Computed values

Compound	Symmetry	Case	Theory	Result	measured
tetragonal AgInI4	I-4, no. 82	-	DD-RSH-CAM with spin-orbit coupling	computed energy by which the lowest direct gap exceeds the band gap with the DD-RSH-CAM functional 0.00 eV	-
orthorhombic Tl2LaBr5	Pnma, no. 62	-	GW (G0W0 from HSE06)	computed electronic band gap 5.28 eV	-
Ca7Zr(BO3)6	R-3	-	r2SCAN meta-GGA	ρ 3.05 g/cm^3; formation energy ΔEcp relative to the most competing phases 18 meV/atom; E_coh 6.53 eV/atom	-
(110) triclinic P2Br4 surface	P-1, no. 2	-	r2SCAN+D4	surface energy σ 0.09 J/m2	-
MnFeGa	Pnma	(210) surface	r2SCAN meta-GGA	work function φ 4.52 eV	-
Ti4H5	P-42m	-	r2SCAN meta-GGA	formation energy from the elements -0.45 eV/atom	-
triclinic AgBi2F12	P-1, no. 2	-	r2SCAN+rVV10	ρ 5.86 g/cm^3; formation energy ΔEcp relative to the most competing phases -11 meV/atom; E_coh 3.10 eV/atom	-
GaTi4N3	P63/mmc	-	r2SCAN+DMFT at 600 K	DMFT magnetic-ion character of the band-edge states (lesser of the two edge values, 0 if there is no gap or a broad band defines it) 0.00 %	-
reidite (ZrSiO4)	-	-	r2SCAN meta-GGA	net magnetic moment μ 0.00 μB/atom	-
orthorhombic B4COCl6	Pnma, no. 62	-	rev-vdW-DF2	volume per atom 21.7 Å³/atom	B4COCl6 (R3m): volume = 22.69 Å³/atom (292 K, diffraction)
orthorhombic CsLi2Sb	Pmmn, no. 59	temperature: 300, carriers: electrons, doping: 19	r2SCAN meta-GGA	AMSET electron mobility along the second-best axis at 300 K 45 cm²/Vs; relative contribution of polar optical phonons to electron scattering in the pure crystal at 300 K 99 %; intrinsic electron–polar-phonon scattering rate at 300 K 130.9 per ps; AMSET carrier mobility at an n-type doping level of 10¹⁹ cm⁻³ and T = 300 K 104 cm²/Vs; electrical conductivity at an electron concentration of 10¹⁹ cm⁻³ and 300 K (AMSET) 166 S/cm; peak n-type thermoelectric power factor S²σ at 300 K along the most favorable axis, from AMSET 5.5 μW/(cm K²)	-
monoclinic Ba5SiO4Cl6	C2/c, no. 15	-	r2SCAN meta-GGA	volume per atom 25.0 Å³/atom	volume = 24.78 Å³/atom (diffraction)